First-principles data

AlBN2 (#160), on the lattice of GaBN2; DSH; calculated band gap 5.08 eV
ZnAl2HfN4 (#6); rev-vdW-DF2; calculated band gap 2.50 eV
BiBr3 (P21/c), -0.5% uniaxial strain along [010]; vdW-DF2; calculated band gap 2.45 eV
MnNi5 (P-62m), -1.5% biaxial strain in the (0001) plane; HSE12s; calculated band gap 0.00 eV
YNiS3 (Pnma), -3% biaxial strain in the (001) plane, other dimensions held; DFT-PBEsol; calculated band gap 0.00 eV
Cr3W6Mo2 (#12); DFT-HSE06; calculated band gap 0.00 eV
Rh4AuMg3 (#141); DFT-PBEsol; calculated band gap 0.00 eV
boron monosulfide (#164); HSE06+D3; calculated band gap 3.19 eV [experiment: BS (rhombohedral (r-BS), R-3m): optical gap 3.1 eV (powder, absorption onset at 400 nm, p-type, UV-vis absorption)]
RbKAgP (P21/m); TPSSh; calculated band gap 1.78 eV
C10H12N2O8S2 (#2); rVV10; calculated band gap 3.33 eV
tungsten diselenide (#164), at 8 GPa; DFT-HSE06; calculated band gap 0.00 eV [experiment: WSe2 (P63/mmc) at ambient pressure: band gap 1.23 eV]
Fe13CoIr2 (#123); DFT-r2SCAN; calculated band gap 0.00 eV
scheelite-type CaMoO4 (I41/a); DFT (LDA); calculated band gap 3.45 eV [experiment: band gap 3.87 eV (powder, optical band gap)]
orthorhombic barium disilicide (#62); r2SCANh; calculated band gap 1.48 eV [experiment: band gap 1.24 eV (diffuse reflectance)]
ilmenite-type calcium stannate, +1.5% shear strain between [0001] and [1-100]; GLLB-SC; calculated band gap 5.92 eV [experiment: unstrained CaSnO3 (R-3): band gap 4.4 eV (powder, optical absorption)]
C26H16Te2 (#14); HSE06+D3; calculated band gap 2.72 eV
MgCdCo2Ni2In2 (P-4m2); DFT-PBEsol; calculated band gap 0.00 eV
Cs2GeCl2At2 (#139), on the lattice of Cs2SnCl2At2; DFT-r2SCAN; calculated band gap 1.84 eV
MoCu3Co2 (#187); DFT (LDA); calculated band gap 0.00 eV
niobium pentafluoride (#85), at 1.5 GPa; HSE06+D3; calculated band gap 7.13 eV
CsKCd2As2 (#156), on the lattice of CsKPb2As2; DFT-r2SCAN; calculated band gap 0.00 eV
ScCoTiSi2 (#12), +1% biaxial strain in the (100) plane; DFT-PBEsol; calculated band gap 0.00 eV
In2Al2AsSb3 (#42), on the lattice of Ga2Al2AsSb3; BLYP; calculated band gap 0.48 eV
Mn2FeGa3 (P4/mmm), on the lattice of Mn2FeAl3; PBEsol+DMFT; calculated band gap 0.00 eV
Mo3PtB4 (#47), +1.5% uniaxial strain along [100]; DFT-HSE06; calculated band gap 0.00 eV
La2PdNiSb2 (#187); DFT-PBEsol; calculated band gap 0.00 eV
Fe3Al (Fm-3m), -0.75% uniaxial strain along [110]; DFT-r2SCAN; calculated band gap 0.00 eV [experiment: unstrained Fe3Al (Fm-3m): band gap 0 eV (metallic, no gap)]
Mg2Cd3S3Se2 (#44), -1% uniaxial strain along [001]; PBEsol0; calculated band gap 2.92 eV
tetragonal pentatungsten trisilicide; MS-B86bl; calculated band gap 0.00 eV [experiment: band gap 0 eV (a metal, no gap)]
Al5P3As2 (C2); TASK; calculated band gap 2.41 eV
baddeleyite-type scandium oxyfluoride; DFT-HSE06; calculated band gap 6.33 eV
Ag3C (#182), on the lattice of Pd3C; DFT (LDA); calculated band gap 0.00 eV